DFT results

TiCuZnAl (F-43m); r²SCAN+SOC; mean atomic volume: 14.0 Å^3/atom
Au2CdSiTe4 (I-42m); r²SCAN; mean atomic volume: 30.9 Å^3/atom
MoSi2-type Cr2Al, -1% uniaxial strain along [100]; PET-OMat-S (machine-learned potential); mean atomic volume: 12.6 Å^3/atom
GaAl2As3 (I-4m2); vdW-DF2; mean atomic volume: 25.2 Å^3/atom
Ti3TaGe2 (P-3m1); r²SCAN; mean atomic volume: 15.8 Å^3/atom
PdGa7 (Fm-3m); SG4; mean atomic volume: 16.3 Å^3/atom
VMoPtNi (Pmmm); HSE06; mean atomic volume: 13.3 Å^3/atom
ZrNiCuAl (F-43m), +1.5% biaxial strain in the (001) plane; PBEsol; mean atomic volume: 14.4 Å^3/atom
In2Ga2SbAs3 (P3m1); PBEsol; mean atomic volume: 26.9 Å^3/atom
RhGeO4 (Cmmm), -1% uniaxial strain along [010]; LDA; mean atomic volume: 9.7 Å^3/atom
cubic V3Si, -3% uniaxial strain along [110]; HSE06; mean atomic volume: 12.6 Å^3/atom [measured: unstrained V3Si (Pm-3n): volume 13.24 Å³/atom (diffraction)]
SrAgAs (P-6m2); r²SCAN; mean atomic volume: 25.3 Å^3/atom [measured: SrAgAs (P63/mmc): volume 24.55 Å³/atom (diffraction)]